Computed values

Task: estimate the DFT-PBEsol result for Fe3Mn3HfSi5Ge (No. 1) (remark: not the ground state).
Answer: volume 12.3 Å³ per atom

Task: estimate the DFT-PBEsol result for Sn2Pb2Cs2O7 (No. 147).
Answer: volume 22.7 Å³ per atom

Task: estimate the DFT-PBEsol result for Ti3CN2 (No. 65).
Answer: volume 9.5 Å³ per atom

Experiment gives KF (Fm-3m) a volume of 19.11 Å³/atom (diffraction).
Q: What does PET-OMAD-S (machine-learned potential) give for KF (No. 225)?
A: The volume is 18.7 Å³ per atom.

Q: What does MACE-MPA-0 (machine-learned potential) give for LaSiGeTaO8 (No. 119)?
A: The volume is 12.6 Å³ per atom.

Q: What does DFT-PBEsol give for ordered PdAs0.5P1.5 (No. 1)?
A: The volume is 17.2 Å³ per atom.

Task: estimate the Stillinger-Weber (force field) result for ordered Cd0.25Zn0.75S (No. 38).
Answer: volume 23.4 Å³ per atom

In the lab, Al2Ti (Cmmm) shows a volume of 16.09 Å³/atom (diffraction).
Q: What does DFT-PBEsol give for ZrGa2-type Al2Ti?
A: The volume is 15.6 Å³ per atom.

Task: estimate the MACE-MPA-0 (machine-learned potential) result for ZrHfCN (No. 160).
Answer: volume 12.3 Å³ per atom

Experiment gives In2ZnSe4 (I-4) a volume of 26.60 Å³/atom (diffraction).
Task: estimate the MACE-MPA-0 (machine-learned potential) result for defect stannite In2ZnSe4.
Answer: volume 28.8 Å³ per atom

Q: What does DFT-PBEsol give for B3 BeTe?
A: The volume is 22.0 Å³ per atom.

Task: estimate the MACE-MPA-0 (machine-learned potential) result for ordered CdSe0.75S0.25 (No. 221).
Answer: volume 23.0 Å³ per atom

Q: What does DFT (r2SCAN) give for ordered AlTa0.5Nb0.5O4 (No. 8)?
A: The volume is 11.9 Å³ per atom.

Task: estimate the SevenNet-0 (machine-learned potential) result for RhCo (P-6m2).
Answer: volume 12.6 Å³ per atom

Q: What does DFT-PBEsol give for Ti2HfN3 (No. 71)?
A: The volume is 10.1 Å³ per atom.

Task: estimate the DFT-PBEsol result for Ga2NiPt (No. 123).
Answer: volume 13.3 Å³ per atom